First-principles data

Within DFT (r2SCAN), Cu₃Al₂ (space group No. 139) (on the lattice of Pd3Al2) is found to have a density of states within about 0.2 eV of the Fermi level of 0.203 states/eV per atom, a Drude plasma energy (mean over directions) of 7.165 eV, a Drude plasma energy (in the basal plane) of 7.150 eV, a Drude plasma energy (along c) of 7.194 eV, a resistivity times mean free path, ρλ (mean over directions) of 11.83 10⁻¹⁶ Ω m² and a resistivity times mean free path, ρλ (in the basal plane) of 11.66 10⁻¹⁶ Ω m².

Within DFT (r2SCAN), Al₂ZrO₅ (space group No. 63) (+1% biaxial strain in the (001) plane) is found to have an energy relative to the unstrained cell of 2.164 meV/atom and a mean in-plane stress, positive in tension of 3.088 GPa.

Within SCAN, CoGe₂ (space group No. 225) (on the lattice of CoSi2) is found to have a net moment of 0.00 μB/atom.

TaMoN (space group No. 129) was studied in hybrid DFT (HSE06), where its energy of formation equals -0.86 eV/atom.

rhombohedral Ca3SiO5 (space group R3m) (-3.6% biaxial strain in the (10-10) plane, other dimensions held) was studied in DD-RSH-CAM, where its theoretical band gap equals 6.77 eV.

Within PBEsol on HSE06 bands with spin–orbit coupling, SnZnS2 (space group R3m) (+0.75% biaxial strain in the (0001) plane) is found to have an electron mobility at 300 K (mean over directions) of 28.00 cm²/(V s), an electron mobility at 300 K (in the strained plane, on average) of 35.38 cm²/(V s), an electron mobility at 300 K (normal to the strained plane) of 13.23 cm²/(V s), a hole mobility at 300 K (mean over directions) of 35.02 cm²/(V s), a hole mobility at 300 K (in the strained plane, on average) of 15.82 cm²/(V s) and a hole mobility at 300 K (normal to the strained plane) of 73.42 cm²/(V s).

Within PET-OMat-S (machine-learned potential), In₆BiPt₃ (space group No. 8) (remark: doubtful: the cell and its end members may not have kept one structure) is found to have an energy of mixing from In3Bi2 and In3Pt2 in the P-3m1 structure of 63.95 meV/atom.

LaFClI (space group No. 160) was studied in r2SCAN+D3(BJ) (remark: doubtful), where its mean electron mass equals 3.78 m_e.

Within PET-OMat-S (machine-learned potential), ordered MgS₀.₅Te₀.₅ (space group No. 160) is found to have a mean lattice thermal conductivity at 300 K of 8.444 W/(m K), a lattice thermal conductivity across the c axis at 300 K of 9.352 W/(m K), a lattice thermal conductivity along the c axis at 300 K of 6.628 W/(m K) and a mean lattice thermal conductivity at 300 K with a single isotope of each element of 8.804 W/(m K).

Within hybrid DFT (HSE06), BaSr₂ZrAl₂O₉ (space group No. 164) (+1% biaxial strain in the (0001) plane, other dimensions held) is found to have a theoretical band gap of 0.00 eV.

AlB₃Sb₂As₂ (space group No. 8) was studied in DFT (LDA), where its energy of formation equals 0.27 eV/atom.

Li₃NbO₄ (space group No. 139) (-1.5% biaxial strain in the (110) plane) was studied in DFT (PBEsol), where its volume equals 8.7 Å³/atom. Experiment gives unstrained Li3NbO4 (C2/m) a volume of 9.39 Å³/atom (20 K, diffraction).

YMn₂Ga₂ (space group No. 139) was studied in hybrid DFT (HSE06) (remark: not the ground state), where its volume equals 19.8 Å³/atom.

Within PBEsol+DMFT, Hf₂Nb₂CN₃ (space group No. 123) is found to have a largest lasting moment of a d shell in the paramagnet of 0.129 μB, a largest instantaneous moment of a d shell of 1.625 μB and a mass enhancement of the quasiparticles of 1.089.

Within DFT (r2SCAN), ordered MoAs₀.₅P₀.₅ (space group No. 31) is found to have a volume of 15.4 Å³/atom.

Within PET-MAD-S 1.6 (machine-learned potential), Sn3S2Se (space group Immm) (on the lattice of Pb3S2Se) is found to have a lowest optical phonon at the zone centre (negative if imaginary) of -135.8 cm⁻¹.

Within HSE06+D3, Zr₃SeS₅ (space group No. 146) (+0.5% biaxial strain in the (0001) plane) is found to have a lowest optical phonon at the zone centre (negative if imaginary) of 65.39 cm⁻¹.

RhAsSe (space group P213) was studied in hybrid DFT (HSE06), where its theoretical band gap equals 1.52 eV.

SrGa₂O₄ (space group No. 5) was studied in DFT (LDA) (remark: doubtful: it includes the strain energy of another functional's geometry), where its energy of formation equals -2.41 eV/atom.

Within BEEF-vdW, Mo₅Pt (space group No. 65) (on the lattice of V5Pt) is found to have a density of states within about 0.2 eV of the Fermi level of 0.973 states/eV per atom.

stannite-type Cu₂HgGeS₄ (-1% biaxial strain in the (110) plane) was studied in DFT (r2SCAN), where its energy relative to the unstrained cell equals 1.689 meV/atom and its mean in-plane stress, positive in tension equals -1.373 GPa.

Within DFT (r2SCAN), LaY₂NC₂ (space group No. 164) (+2% biaxial strain in the (0001) plane) is found to have a lowest optical phonon at the zone centre (negative if imaginary) of 100.1 cm⁻¹.

SrMn₂P₂ (space group No. 164) was studied in DFT (PBEsol), where its theoretical band gap equals 0.00 eV.

MgInAlSe₄ (space group No. 82) was studied in PET-OMat-S (machine-learned potential), where its shear modulus (Hill average) equals 15.72 GPa, its Young's modulus (Hill average) equals 39.86 GPa, its elastic constant C11 equals 42.15 GPa, its elastic constant C12 equals 17.23 GPa, its elastic constant C13 equals 24.74 GPa and its elastic constant C33 equals 40.57 GPa.